Computed values

At the Boltzmann equation in r2SCAN level, ThSmN$_2$Br (P2/m) shows a r2SCAN BTE coherent share of κ$_{lat}$ at 300 K of 2 %, an isotropic average of the lattice thermal conductivity tensor at 300 K (Boltzmann transport, r2SCAN meta-GGA) of 5.94 W/m-K, a κ$_{ph}$ anisotropy (most conductive over least conductive direction) at T = 300 K in r2SCAN of 4.0, a r2SCAN phonon thermal conductivity κ$_{ph}$ in the direction of poorest heat conduction at 300 K of 2.26 W/m-K and a r2SCAN average phonon linewidth-to-frequency ratio at 300 K of 1.0 %.

At the r2SCAN, of the electrons alone, at long wavelengths level, ordered BaHf$_{0.875}$Ti$_{0.125}$O$_3$ (Amm2) shows a refraction index of 2.100 and a Δn of 0.019.

At the r2SCAN level, CsAsO$_2$ (P-4) shows a crystallographic density D$_x$ of 4.21 g/cm³ and an atomization energy per atom of 3.92 eV per atom.

At the r2SCAN level, TiNb3 (Cmcm) shows a ΔE vs. competing phases of 30 meV atom⁻¹, an atomization energy per atom of 5.97 eV per atom and a total DOS at the Fermi energy of 1.53 per eV per atom.

According to r2SCAN, RbGe3As3 (Pnma) has an optical permittivity ε$_{opt}$ of 10.12.

According to r2SCAN+rVV10, In$_2$Pb$_2$Te$_3$ (R-3m) has a magnetic moment per atom of 0.00 μ_B/atom.

At the r2SCAN level, PbLiSCl (P4/mmm) shows a magnetic moment per atom of 0.00 μ_B/atom.

According to r2SCAN, Na2PdCl6 (R-3) has a r2SCAN-calculated ε$_{inf}$ of 4.18.

At the r2SCAN level, Ba2BiNbO6 (Fm-3m) shows a calculated bandgap energy of 2.49 eV. When Ba2BiNbO6 (double perovskite, R-3) is measured, the band gap is 2.8 eV (film, 300 K, UV-vis-NIR absorption).

At the r2SCAN level, Hf4PtAg (P4/mmm) shows a crystallographic density D$_x$ of 14.14 g/cm³, a ΔE vs. competing phases of 30 meV atom⁻¹, an atomization energy per atom of 6.11 eV per atom and a total DOS at the Fermi energy of 0.55 per eV per atom.

At the r2SCAN level, SnRhHf (P-62m) shows a magnetic moment per atom of 0.00 μ_B/atom.

At the r2SCAN level, trigonal BiPO$_4$ shows a d$_h$ of 0.0 pC/N, a largest shear piezoelectric strain constant of 41.4 pC/N and a maximum thickness-shear mode (TSM) coupling k² of 23.6 %.